Simulation summary

| Crystal | Space group | Case | Theory | Remark | Top optical phonon [cm⁻¹] | expt. |
|---|---|---|---|---|---|---|
| 3R-copper indium oxide | - | (10-10) plane strained biaxially by -1% | DFT-PBEsol | without LO-TO splitting | 673 | unstrained CuInO2 (3-layer polytype, R-3m): highest zone-centre phonon = 678 cm⁻¹ (powder, Raman) |
| cubic Ac2ZnPb | Fm-3m | - | DFT (LDA) | without LO-TO splitting | 92 | - |
| rock-salt HfC | Fm-3m | - | DFT-PBE | without LO-TO splitting | 424 | - |
| tetragonal lead(II) titanate | - | +0.8% [110] uniaxial strain | PET-OMat-S+D3(BJ) (machine-learned potential) | without LO-TO splitting | 654 | unstrained PbTiO3 (tetragonal, P4mm): highest zone-centre phonon = 794 cm⁻¹ (single crystal, A1(LO3) mode, Raman) |
| trigonal Pb2PH | P3m1 | - | vdW-DF-cx | without LO-TO splitting | 466 | - |
| CdZnS2 | P63mc | +1% biaxial strain in the (10-10) plane | DFT-PBEsol | without LO-TO splitting | 333 | - |
| SiSn | P63mc | -1% uniaxial strain along [1-100] | DFT-PBEsol | without LO-TO splitting | 347 | - |
| orthorhombic SnSiO4 | Cmmm | - | DFT-PBEsol | without LO-TO splitting | 826 | - |
| 2H-WSSe | P6_3mc | +2% biaxial strain in (0001), no Poisson relaxation | r²SCAN+D3(BJ) | without LO-TO splitting | 414 | WSSe (Janus 2H-type monolayer, P3m1): highest zone-centre phonon = 423 cm⁻¹ (monolayer, 10 K, Raman) |
| c-boron nitride | - | -2.4% [110] uniaxial strain | non-SCC DFTB (tight binding) | without LO-TO splitting | 974 | unstrained BN (zinc blende (cubic), F-43m): highest zone-centre phonon = 1056 cm⁻¹ (Raman scattering) |
| cubic CaHgBi | F-43m | lattice fixed to that of CaAuBi | PBE+D3 | without LO-TO splitting | 181 | - |
| glaserite-type K3NaCr2O8 | - | under 6 GPa | DFT-PBE | without LO-TO splitting | 991 | K3NaCr2O8 (P-3m1) at ambient pressure: highest zone-centre phonon = 943.5 cm⁻¹ (powder, 297 K, infrared absorption) |
| La2PtSnO6 | R-3 | - | MACE-MPA-0 (machine-learned potential) | without LO-TO splitting | 526 | - |
| LiVO2 | R-3m | -3% uniaxial strain along [0001] | DFT-PBEsol | without LO-TO splitting | 627 | - |
| hcp Ru | P63/mmc | +0.75% biaxial strain in the (0001) plane | PET-MAD-S 1.6 (machine-learned potential) | without LO-TO splitting | 230 | - |
| orthorhombic PdCoSi2 | Pmc2_1 | - | SevenNet-l3i5 (machine-learned potential) | without LO-TO splitting | 379 | - |
| orthorhombic InSn | Cmme | under 1.5 GPa | MACE-MPA-0 (machine-learned potential) | doubtful: it relaxed to a cell whose proportions differ from the given one's by over 8%; without LO-TO splitting | 109 | - |
| SnGeO4 | Cmmm | +1.5% shear strain between [100] and [001] | DFT-PBE | without LO-TO splitting | 727 | - |
| trigonal Pb4Ta2O9 | P-3m1 | - | MACE-MPA-0 (machine-learned potential) | without LO-TO splitting | 793 | - |
| orthorhombic SrCaAsI | Pmm2 | lattice fixed to that of SrCaPI | DFT-PBEsol | without LO-TO splitting | 254 | - |
| monoclinic Pb3Sn | C2/m | - | DFT-r2SCAN | without LO-TO splitting | 89 | - |
| orthorhombic NiCu2Al3 | Fmm2 | - | EAM (force field) | doubtful: it relaxed to a cell whose proportions differ from the given one's by over 8%; without LO-TO splitting | 316 | - |
| cubic TaGe | F-43m | - | MACE-MPA-0 (machine-learned potential) | without LO-TO splitting | 185 | - |
| orthorhombic GeSi3O8 | Cmmm | (001) plane strained biaxially by +0.8% | DFT-PBEsol | without LO-TO splitting | 884 | - |